Q: What does PET-OMat-S+D3(BJ) (machine-learned potential) give for marcasite-type RuAs2 (Pnnm) (at 2 GPa)?
A: The volume is 16.4 Å³ per atom.
In experiments on RuAs2 (Pnnm) at ambient pressure, the volume is 16.61 Å³/atom (diffraction).

Task: estimate the SCAN result for the zinc mercury selenide ZnHgSe2 (P-4m2, no. 115).
Answer: volume 25.6 Å³ per atom

Task: estimate the GGA-PBEsol result for 4H-ZnS (P63mc) (started as P63mc).
Answer: volume 19.2 Å³ per atom
In experiments on ZnS (P63mc), the volume is 19.81 Å³/atom (4-layer polytype, diffraction).

Task: estimate the PET-OMAD-S (machine-learned potential) result for Cs2RbCl3 (P-3m1).
Answer: volume 32.3 Å³ per atom

Task: estimate the DFT-LDA result for the magnesium sulfide MgS (F-43m, no. 216).
Answer: volume 21.9 Å³ per atom
When MgS (Fm-3m) is measured, the volume is 17.61 Å³/atom (diffraction).

Task: estimate the WC result for InAl3Sb4 (P-43m).
Answer: volume 30.9 Å³ per atom

Q: What does optB88-vdW give for the yttrium gallium nitride YGaN2 (P-4m2, no. 115) (at p = 7.5 GPa)?
A: The volume is 14.3 Å³ per atom.

Task: estimate the PET-OMat-S (machine-learned potential) result for the indium gallium nitride In3GaN4 (R-3m, no. 166).
Answer: volume 12.2 Å³ per atom

Task: estimate the optB88-vdW result for 2H-SiC (P6_3mc, no. 186) (at p = 5 GPa).
Answer: volume 10.3 Å³ per atom
Experimentally, SiC (P63mc) at ambient pressure has a volume of 10.34 Å³/atom (diffraction).

Q: What does GFN1-xTB (tight binding) give for zinc-blende GaAs (F-43m, no. 216) (-2.4% [110] uniaxial strain)?
A: The volume is 23.8 Å³ per atom.
When unstrained GaAs (F-43m) is measured, the volume is 22.59 Å³/atom (diffraction).

Q: What does r2SCAN meta-GGA give for the rhodium selenide RhSe2 (P4_2/mnm, no. 136)?
A: The volume is 20.7 Å³ per atom.
As measured, RhSe2 (Pa-3) has a volume of 17.84 Å³/atom (diffraction).

Task: estimate the PET-OMAD-S (machine-learned potential) result for SrCaGa8 (Cmmm).
Answer: volume 20.1 Å³ per atom

Task: estimate the PBE+D3 result for zinc-blende CdSe.
Answer: volume 28.3 Å³ per atom
Experiment gives CdSe (P63mc) a volume of 28.05 Å³/atom (diffraction).

Q: What does MACE-MPA-0+D3(BJ) (machine-learned potential) give for zinc-blende ZnSe (F-43m)?
A: The volume is 22.8 Å³ per atom.
Experiment gives it a volume of 22.76 Å³/atom (diffraction).

Task: estimate the GGA-PBEsol result for W3Mo (Pm-3m).
Answer: volume 15.9 Å³ per atom

Task: estimate the PBEsol+D3(BJ) result for rock-salt BaS (Fm-3m, no. 225) (at p = 3 GPa).
Answer: volume 29.3 Å³ per atom
As measured, BaS (Fm-3m) at ambient pressure has a volume of 32.58 Å³/atom (diffraction).

Task: estimate the PET-OMat-S (machine-learned potential) result for hexagonal NiSe (P6_3/mmc, no. 194).
Answer: volume 15.4 Å³ per atom
Experimentally, it has a volume of 15.55 Å³/atom (diffraction).

Task: estimate the DFT-LDA result for InBN2 (P-4m2).
Answer: volume 9.6 Å³ per atom

Task: estimate the GGA-PBEsol result for the Ti-W compound TiW2 (P-3m1, no. 164).
Answer: volume 15.6 Å³ per atom

Task: estimate the PET-OMAD-S (machine-learned potential) result for the rubidium silver chloride RbAg3Cl4 (Pm-3m, no. 221).
Answer: volume 23.5 Å³ per atom

Q: What does MACE-MPA-0 (machine-learned potential) give for the thallium yttrium sulfide TlYS2 (R-3m, no. 166)?
A: The volume is 26.6 Å³ per atom.

Q: What does GGA-PBEsol give for the Pd-Cu-In compound Pd2CuIn (P-6m2, no. 187)?
A: The volume is 15.6 Å³ per atom.

Task: estimate the GGA-PBEsol result for ZnSiN2 (P3m1, no. 156) (at p = 1.5 GPa).
Answer: volume 10.4 Å³ per atom

Q: What does GGA-PBEsol give for tetragonal CaC2 (+1.5% [110] uniaxial strain)?
A: The volume is 15.6 Å³ per atom.
As measured, unstrained CaC2 (P-1) has a volume of 16.32 Å³/atom (diffraction).